First-principles data

chalcopyrite TlCuS2
functional: r2SCAN+rVV10
formation energy: -0.3 eV per atom
expt.: formation enthalpy -0.2425 eV/atom (298 K, EMF with Cu4RbCl3I2 solid electrolyte)

PrNdSb4 in C2/m
functional: DFT-LDA
formation energy: -0.9 eV per atom

BaInSn in P-6m2
functional: r2SCAN meta-GGA
formation energy: -0.6 eV per atom

Cd4ZnTe5 in R3m
functional: HSE06 hybrid DFT
formation energy: -0.6 eV per atom

IrAl2Si2 in C2/m
functional: GGA-PBEsol
formation energy: -0.4 eV per atom

NaSbI4 in C2/m
functional: r2SCAN+rVV10
formation energy: -0.7 eV per atom

AgSbTe in Pnma
functional: HSE06 hybrid DFT
formation energy: -0.1 eV per atom

Zn3Mn9O16 in P-4m2
functional: r2SCAN+rVV10
formation energy: -2.1 eV per atom

La5Bi4Se in Immm
functional: GGA-PBEsol
formation energy: -1.2 eV per atom

BiSb (bismuth antimonide) in R3m
functional: r2SCAN+D4
formation energy: 0.0 eV per atom

MgZnSi2P4 in I-4
functional: r2SCANh
formation energy: -0.5 eV per atom

Hf3N4 in Fd-3m
functional: r2SCAN meta-GGA
formation energy: -1.9 eV per atom

lanarkite-type dilead molybdate
functional: r2SCAN+rVV10
formation energy: -1.8 eV per atom
expt.: formation enthalpy -1274 kJ/mol (298.15 K, solution calorimetry)

SnO(SO4) in C2/c
functional: r2SCAN+rVV10
formation energy: -1.6 eV per atom

CaTe3O8 in P42/m
functional: r2SCAN meta-GGA
formation energy: -1.5 eV per atom

CaRuO3 (calcium ruthenium trioxide) in Pnma
functional: r2SCAN meta-GGA
formation energy: -2.1 eV per atom